Simulation summary

triclinic ordered Cd0.375Zn0.625S0.5Se0.5 [P1, no. 1], V_Cd^{0} defect (site 3 of 3), 32-atom cell / DFT (PBEsol) / calculated width of the largest electronic gap close to EF: 1.190 eV / calculated gap between the highest occupied and lowest unoccupied levels: 0.000 eV
HfTiBrCl7 [P1] / hybrid DFT (HSE06) (remark: doubtful: it includes the strain energy of another functional's geometry) / enthalpy of mixing ΔH_mix from the P2 end members HfTiCl8 and HfTiBr8: 2.963 meV atom⁻¹
cubic CdNa2Si [F-43m, no. 216], (110) slab, 9.9 Å film / DFT (r2SCAN) / calculated band gap: 0.00 eV
CuPt-ordered GaP0.5As0.5, (11-20) slab, 5.8 Å film / DFT (PBEsol) / calculated band gap: 0.16 eV [observed: bulk GaP0.5As0.5 (alloy, F-43m): band gap = 2.0 eV (300 K)]
trigonal Ga6AsP2Sb3 [P31m, no. 157], (10-10) slab, 6.2 Å film / DFT-LDA / VBM depth below vacuum: 5.20 eV
rhombohedral BiSbSeTe2 [R3m, no. 160], sheet, 1 layer / LAK / calculated band gap: 1.09 eV
orthorhombic ZnCuAgPt [Pmm2, no. 25], (110) slab, 4.5 Å film / optB88-vdW / mean density of states in a window of roughly ±0.2 eV centred on EF: 0.394 states/eV per atom
2H-Si0.5Ge0.5, (10-10) slab, 16.9 Å film, hydrogen-capped / HSE06@PBE / VBM depth below vacuum: 4.60 eV